Computed values

Ba3Ni2O6 (I4/mmm), -0.8% biaxial strain in the (100) plane by MACE-MPA-0 (machine-learned potential) → energy relative to the unstrained cell 0.895 meV/atom, mean in-plane stress, positive in tension -1.135 GPa
silicon disulfide (P6_322, No. 182) by HSE12s → calculated smallest direct gap 2.866 eV
Al2 Cr1 (Pnma, No. 62), magnetic ordering: ferromagnetic by PBEsol → net magnetic moment 0.50 μB per atom
ScRhCoGe (F-43m), at 15 GPa by MS-B86bl → net magnetic moment 0.25 μB per atom
Cd1 O4 Rb2 Ti1 (I-4, No. 82), in the K2CdTiO4 lattice by LDA → calculated band gap 3.26 eV
MoRuCo (Amm2) by MACE-MPA-0 (machine-learned potential) → formation energy 0.07 eV per atom
Br6 Mg1 Sr2 (C2/m, No. 12) by rev-vdW-DF2 → mean electron effective mass 0.34 electron masses
PdInF6 (P-1), -2.4% uniaxial strain along [100] by r2SCAN → lattice constant a 4.912 Å, lattice constant b 5.087 Å, lattice constant c 5.557 Å, density 5.188 g/cm³, mean distance to the nearest neighbour 1.994 Å, shortest distance from Pd to its first shell of neighbours 1.963 Å
Ba2 Cd1 Zn7 (P-4m2, No. 115) by PET-OMat-S (machine-learned potential) (remark: doubtful: it relaxed to a cell whose proportions differ from the given one's by over 8%) → lowest optical phonon at the zone centre (negative if imaginary) 43.65 cm⁻¹
zinc sulphide (P3m1, No. 156), under biaxial strain of -2% in the (10-10) plane by PBEsol → calculated band gap 2.13 eV [experiment: unstrained ZnS (β (cubic)): band gap = 3.6 eV (direct)]
Ca2IrGaO6 (C2/m), +1.5% biaxial strain in the (010) plane, other dimensions held by MACE-MPA-0 (machine-learned potential) → energy relative to the unstrained cell 5.627 meV/atom, mean in-plane stress, positive in tension 4.958 GPa
Ni7 Pt1 Sn8 (P-3m1, No. 164) by WC → density of states within about 0.4 eV of the Fermi level 0.465 states/eV per atom
C10H2Br2O2S2 (C2/c, No. 15) by HSE06+D3 → volume 15.6 Å³ per atom [experiment: volume = 14.72 Å³/atom (100 K, diffraction)]
Al5 As3 Se3 (Pmm2, No. 25), under 1.5 GPa by HSE06 (remark: doubtful) → mean electron effective mass 0.32 electron masses
MgPd2Zn (P4/mmm), P4/mmm order with 33% unlike pairs by PBEsol → volume 14.6 Å³ per atom
In5 Li1 S4 Se4 (P-42m, No. 111), -2% [110] uniaxial strain by evGW0@r2SCAN → calculated smallest direct gap 2.335 eV